Calculated properties

tetragonal Cu9AlPt2 (space group P4/mmm, No. 123) by MACE-MPA-0 (machine-learned potential) => V/N 13 Å3/atom
orthorhombic CdV2Sc2Mg (space group Cmmm, No. 65), ε_biax = +2.4% in the (001) plane by DFT-PBEsol => distance from V to its farthest first-shell neighbor 2.863 Å, lattice strain perpendicular to the (001) planes -2.979 %
NbP (space group I41md) by optB88-vdW => V/N 16 Å3/atom
tetragonal SiGe (space group I-4m2, No. 119) by DFT-PBE => formation energy from the elements 0.4 eV per atom
K6TiCrO7 (space group Pc) by PBE+U => formation energy from the elements -2.2 eV per atom
trigonal Mo3HfN4 (space group P-3m1, No. 164), ε_biax = -3% in the (0001) plane by DFT-PBEsol => V/N 10 Å3/atom
monoclinic GeSi3 (space group P2/m, No. 10), uniaxial ε_[100] = +1%, ε⊥ = 0 by GFN1-xTB (tight binding) (remark: doubtful: the gap is so narrow that the bands may be crossed or inverted) => calculated minimum direct band gap 0.508 eV
fluorite-type tin dioxide (space group Fm-3m, No. 225), lattice parameters set to ZrO2 values by PET-OMat-S (machine-learned potential) (remark: without LO-TO splitting) => highest phonon wavenumber at q = 0 (without LO–TO splitting) 519 cm-1; vs measured: unstrained SnO2 (P42/mnm): highest zone-centre phonon 781 cm⁻¹ (Raman)
V6SiGe (space group P-6m2) by PET-OMAD-S (machine-learned potential) (remark: without LO-TO splitting) => highest phonon wavenumber at q = 0 (without LO–TO splitting) 367 cm-1
orthorhombic TiWO4 (space group Pnc2, No. 30), ε_[100] = -1.6%, uniaxial by DFT-PBEsol => distance from O to its farthest first-shell neighbor 2.072 Å, avg. transverse strain εT 0.484 %
monoclinic Ti2HfGeO8 (space group Pm, No. 6) by DFT-PBEsol => cell parameter a 6.067 Å, b lattice parameter 3.800 Å, cell length c 8.954 Å, calculated density 3.820 g/cm³, average nearest-neighbor distance 1.841 Å, angle between the a and c axes of the conventional cell 90.02 degrees
monoclinic Ti3NbO8 (space group C2/m, No. 12) by DFT (r2SCAN) (remark: doubtful) => DOS near EF (about ±0.4 eV) 0.358 states/eV per atom